crystal, symmetry, functional, volume [Å³ per atom], lab value
yttrium pyrogermanate, "C2/m, #12", DFT (r2SCAN), 14.1, "Y2Ge2O7 (P43212): volume 13.01 Å³/atom (295 K, diffraction)"